First-principles data

Compound & Symmetry & Functional & Result & measured \\
\hline
Hf₂Ga₂Al & Fdd2 & r2SCAN, with faces that a learned potential relaxed and DFT didn't & formation energy of a 5 nm nanoparticle from MLIP-relaxed slabs (no DFT relaxation) -0.300 eV atom⁻¹ & - \\
PrNiGe & Pnma & r2SCAN & elongation of the equilibrium crystal habit 1.38; equilibrium crystal shape (ECS) flatness 1.06; largest {hkl} Wulff area fraction 50 %; area-weighted mean surface energy from the Wulff construction 0.99 J m-2; energy of formation of a 5 nm nanocrystal -0.531 eV atom⁻¹; ECS sphericity 0.90 & - \\
AlMo₂O₆ & P4₂/mnm & HSE06 & calculated bandgap energy 0.94 eV & - \\
ZnSc2O4 & Fd-3m & HSE06 & calculated minimum vertical gap between the valence and conduction bands 4.89 eV; mass density 4.37 g/cc; energy above the convex hull of competing phases 35 meV atom⁻¹ & - \\
ordered Mg₀.₈Cd₀.₂Se & P3m1 & r2SCAN+rVV10 & average volume per atom 26.5 A^3/atom & - \\
Rb₂NaInBr₆ & Fm3̄m & G₀W₀@r2SCAN (with r2SCAN's spin-orbit coupling added) & calculated spin-orbit-corrected G0W0 minimum direct gap 4.53 eV; calculated energy difference between the lowest direct and fundamental quasiparticle gaps (G₀W₀ including spin–orbit coupling) 0.00 eV & - \\
chalcopyrite CuAlS₂ & - & r2SCANh & average volume per atom 18.4 A^3/atom & volume = 18.57 Å³/atom (diffraction) \\
SrLaCuS₃ & Cmcm & r2SCAN & mass density 4.49 g/cc; energy above the convex hull of competing phases 33 meV atom⁻¹; cohesive energy 5.03 eV atom⁻¹ & - \\
ThIrPt₂B & P4mm & r2SCAN & elongation of the equilibrium crystal habit 1; equilibrium crystal shape (ECS) flatness 1.06; largest {hkl} Wulff area fraction 62 %; area-weighted mean surface energy from the Wulff construction 1.58 J m-2; energy of formation of a 5 nm nanocrystal -0.735 eV atom⁻¹; ECS sphericity 0.92 & - \\
Y₂VO₅ & C2/c & r2SCAN+U & incompressibility 96 GPa & - \\
CuBSeS & I2₁2₁2₁ & HSE06 & average volume per atom 15.5 A^3/atom & - \\
CsCl-type LaAg & Pm3̄m & r2SCAN & average volume per atom 27.8 A^3/atom & volume = 26.58 Å³/atom (diffraction) \\